Calculated properties

Q: What does DFT-r2SCAN give for GeLi2S4Zr [P2/m, no. 10]?
A: The atomic volume is 18.5 Å^3/atom.

Task: estimate the DFT-r2SCAN result for B2GaMo2Ru5 [P4/mbm, no. 127].
Answer: atomic volume 12.4 Å^3/atom

Q: What does r2SCAN+U give for Ac2CoO5Rb [P4/mbm, no. 127]?
A: The atomic volume is 16.6 Å^3/atom.

In experiments on B3Cd5FO9 (Cm), the volume is 12.13 Å³/atom (293 K, diffraction).
Task: estimate the DFT-r2SCAN result for B3Cd5FO9 [Cm, no. 8].
Answer: atomic volume 12.0 Å^3/atom

Task: estimate the r2SCAN+rVV10 result for H4O5Sr3 [P-3m1, no. 164].
Answer: atomic volume 13.5 Å^3/atom

Task: estimate the DFT-r2SCAN result for As2MnPd3 [P-1, no. 2].
Answer: atomic volume 15.7 Å^3/atom

Q: What does r2SCAN+U+rVV10 give for Cl6In4V [P4/mnc, no. 128]?
A: The atomic volume is 26.9 Å^3/atom.

Q: What does DFT-r2SCAN give for AsBi2Pd3 [Cmc2_1, no. 36]?
A: The atomic volume is 20.5 Å^3/atom.

Task: estimate the DFT-r2SCAN result for AlHf2W [P4/mmm, no. 123].
Answer: atomic volume 18.6 Å^3/atom

Task: estimate the DFT-r2SCAN result for AcBa4Ir3O12 [C2/m, no. 12].
Answer: atomic volume 15.7 Å^3/atom

Q: What does r2SCAN+rVV10 give for C16H12FNO2S [P-1]?
A: The atomic volume is 9.7 Å^3/atom.

Task: estimate the DFT-r2SCAN result for Rh3Te4 [Fd-3m, no. 227].
Answer: atomic volume 23.6 Å^3/atom

Q: What does r2SCAN+U give for Mn2O5Sc [Pbam, no. 55]?
A: The atomic volume is 10.2 Å^3/atom.

Task: estimate the r2SCAN+rVV10 result for Ac2I7Rb [Cmmm, no. 65].
Answer: atomic volume 53.6 Å^3/atom

Q: What does r2SCAN+rVV10 give for Cl3CuIRb2 [Aea2, no. 41]?
A: The atomic volume is 30.5 Å^3/atom.

Q: What does DFT-r2SCAN give for Ba5In [C2/m, no. 12]?
A: The atomic volume is 57.1 Å^3/atom.